MgPt2Al (space group P4/mmm, no. 123) by optB88-vdW (remark: doubtful: it includes the strain energy of another functional's geometry) -> E_f -0.97 eV per atom
Sr2GeSe4 (space group Ama2), S substituting for Se (3-fold site), 1 in 16 by r2SCAN -> calculated widest band gap in the vicinity of the Fermi level 2.195 eV, calculated occupied-unoccupied gap 2.195 eV [lab value: undoped Sr2GeSe4 (Ama2): band gap = 2.0 eV (optical)]
HfZr2TiN4 (space group P3m1, no. 156), point defect Hf(Ti)[0], 32-atom cell by r2SCAN -> average DOS within approximately ±0.4 eV of the Fermi level 0.273 states/eV per atom
MgRuCoSi (space group F-43m, no. 216), (110) slab, 12.3 Å film by vdW-DF-cx -> average DOS within approximately ±0.2 eV of the Fermi level 0.873 states/eV per atom
La2OSe2 (space group Cmc2_1, no. 36), (110) slab, 16.1 Å film by PBEsol -> ionization potential 4.94 eV
NbW2Pt2Si6 (space group Cm) by r2SCAN -> E_f -0.24 eV per atom
TiWP2 (space group P-3m1, no. 164), point defect Mo(W), 1 in 9 by r2SCAN+SOC -> ΔE_sub -0.50 eV
FeSeO4 (space group Pmn2_1, no. 31), point defect N(O) (site 1 of 3), 6.25% N by HISS (remark: not the ground state; doubtful) -> calculated widest band gap in the vicinity of the Fermi level 3.336 eV
LaPdCd (space group P31m), neutral Pd interstitial, 27-atom cell by optPBE-vdW -> average DOS within approximately ±0.4 eV of the Fermi level 0.674 states/eV per atom
LiSrP (space group P6_3/mmc, no. 194), (11-20) slab, 10.9 Å film by AM05 -> E_vac − E_CBM 1.96 eV
PdCu4Zn5 (space group P4/mmm, no. 123), (110) slab, 6.3 Å film by HSE06 -> average DOS within approximately ±0.2 eV of the Fermi level 0.268 states/eV per atom
Bi4S5Se (space group C2/m, no. 12), (010) slab, 8.1 Å film by PBEsol -> calculated Eg^dir 0.752 eV
BaIr2BP (space group I4mm, no. 107) by r2SCAN -> unit cell dimension a 3.941 Å, c-axis lattice parameter 12.06 Å
CaCu2Zn2 (space group I4/mmm) by BLYP -> average DOS within approximately ±0.2 eV of the Fermi level 0.467 states/eV per atom
MnFe5PtPd (space group Amm2), Ag substituting for Pd, 1 in 4 by PBEsol (remark: doubtful: it relaxed to a cell whose proportions differ from the given one's by over 8%) -> average DOS within approximately ±0.4 eV of the Fermi level 0.968 states/eV per atom, spin polarization P close to the Fermi level -28.52 %, total magnetization of the cell 69.54 μB, largest single-site spin moment (m_max) 3.255 μB
HfPdSn (space group P6_3mc, no. 186), point defect Sn(Hf)[0], 36-atom cell, from the pure elements by r2SCAN -> formation energy E_f 2.38 eV